r2SCAN gives a neutral thorium vacancy defect in Th3Pd2Ge4 [C2/m] a vacancy-induced Δμ_tot of 0.00 Bohr magnetons.

r2SCAN gives stannite Ag2CdGeSe4(001) (remark: on (001), next to Ag and Se) a DFT-r2SCAN reaction barrier for H2 dissociation starting from the free molecule and clean surface of 1.643 eV and a r2SCAN transition-state energy for H2 dissociation of 1.64 eV.

HSE06, as a correction to r2SCAN+rVV10 predicts that BaMg2Cl6(10-11) [P-31m] (remark: about 0.4 eV less on a face of like energy) has an ionization potential from the HSE06 hybrid functional of 8.60 eV and a HSE06 electron affinity of 1.66 eV.

r2SCAN gives KLaSi(CN2)4 [P21212] a net magnetic moment μ of 0.00 μB/atom.

r2SCAN gives CeFeSi [P4/nmm] a formation energy from the elements of -0.47 eV per atom.

r2SCAN gives monoclinic V2O3 (species: H2 O2) a −ΔE_rxn for H2 uptake of 0.00 eV per molecule, a first-step gravimetric H2 capacity of 0.00 %, a −ΔE_rxn for O2 uptake of 5.92 eV per molecule and a first-step gravimetric O2 capacity of 3.6 %.

r2SCAN+rVV10 gives Cu2PdTe6(10-11) [P-31m] an E_surf of 0.51 J m⁻².

r2SCAN gives Co5Ni4(211) [I4/mmm] an E_surf of 2.58 J m⁻².

r2SCAN+rVV10 predicts that BiSb3Se6 [P21/m] has an elastic shear modulus of 14 GPa and a modulus of elasticity of 37 GPa.

optB86b-vdW gives Cu2Te3 [C2/m] a net magnetic moment μ of 0.00 μB/atom.

r2SCAN predicts that Ge2SiS6 [Ibam] has a formation energy from the elements of -0.47 eV per atom.

r2SCAN predicts that Fe2TiSi [Fm-3m] has a formation energy from the elements of -0.53 eV per atom.

the study of a defect (r2SCAN, against HSE06's band edges) gives interstitial silver in Sc3IrO6 [R-3] a defect formation energy at mid-gap under the most favorable growth conditions of 3.95 eV and an interstitial E_f at E_F = E_g/2 (elemental chemical potential) of 3.95 eV.

the study of doping limits (r2SCAN, against HSE06's band edges) predicts that Ba2Zr7O16 [R-3] has an n-type dopability limit below the conduction-band minimum (CBM) of 0.46 eV and an E_F − E_V at the p-type doping limit of 1.65 eV.

r2SCAN gives AgSbSe(100) [Pnma] (remark: on (100), next to Ag and Se) a DFT-r2SCAN reaction barrier for H2 dissociation starting from the free molecule and clean surface of 1.577 eV.

PBEsol gives garnet Li3Nd3Te2O12 (element: Li) (remark: 4f moments left out) a partial atomic volume of the most easily extracted lithium atom of -1.5 Å³ and a ΔM_tot of the cell on removal of one Li atom of 0.97 Bohr magnetons.

the study of adsorption in BEEF-vdW (on RPBE's structures) predicts that ThSi2-type YSi2(105) [I41/amd] has a BEEF-vdW ensemble uncertainty in the H adsorption energy of 0.06 eV, a BEEF-vdW uncertainty in the adsorption energy of CO of 0.15 eV and a BEEF-vdW ensemble spread of the difference between the H* and CO* binding energies of 0.10 eV.

r2SCAN predicts that a dilute solid solution of thallium in ScTi9N9 [P-1] has an E_sol(Tl) of 5.65 eV, a solution enthalpy ΔH_sol of Tl at the solid solubility limit of 5.65 eV and a ΔV per Tl atom of 8.6 Å³.

r2SCAN gives CaMnGe2O6 [C2/c] a cell volume per atom of 12.4 Å³/atom.

r2SCAN, against HSE06's band edges gives interstitial copper in corundum-type Mg4Ta2O9 a donor transition level below the conduction band minimum of 1.00 eV and a depth ΔE of the deepest defect level from the closer of E_c and E_v of 2.68 eV.

PBEsol predicts that the (111) surface of Au7Hg [Fm-3m] has an E_surf of 0.88 J m⁻².

r2SCAN+rVV10 predicts that TlAsS2 [P21/c] has a calculated E_g of 1.74 eV. Measurements on it find a band gap of 2.25 eV (lorandite, single crystal, polarized optical spectroscopy).

r2SCAN+rVV10 predicts that the (012) surface of Ca2GaSnN [P21/m] has a VBM depth below vacuum of 3.52 eV.

r2SCAN predicts that AlCrO3 [R-3] has a calculated density of 4.64 g/cm³, an energy above the lowest-energy combination of other phases of 17 meV per atom and a cohesive energy of 5.98 eV per atom.

DD-RSH-CAM with spin-orbit coupling predicts that CdGa4As4Se [R3m] has a calculated DD-RSH-CAM minimum direct gap minus fundamental gap of 0.00 eV.

r2SCAN predicts that Al2SiSe [I-42d] has a calculated density of 2.85 g/cm³, an energy above the lowest-energy combination of other phases of 71 meV per atom and a cohesive energy of 3.96 eV per atom.

r2SCAN+U gives TlFe(BO3)2 [R-3] a calculated density of 6.14 g/cm³ and an energy above the lowest-energy combination of other phases of -5 meV per atom.

r2SCAN+rVV10 predicts that CuTe2I [P21/c] has a calculated density of 5.87 g/cm³, an energy above the lowest-energy combination of other phases of -24 meV per atom and a cohesive energy of 2.76 eV per atom.

r2SCAN gives SrZn2 [Imma] a formation energy from the elements of -0.25 eV per atom.

r2SCAN+rVV10 predicts that CuAu6Al2(010) [Fmmm] has a work function Φ of 4.80 eV.

the study of a defect (r2SCAN, against HSE06's band edges) gives titanium-site antimony in ordered Zr0.75Ti0.25O2 [I-42m] a defect formation energy at mid-gap under the most favorable growth conditions of -0.07 eV.

r2SCAN gives Sr3InCrO6 [R-3c] a B_0 of 120 GPa.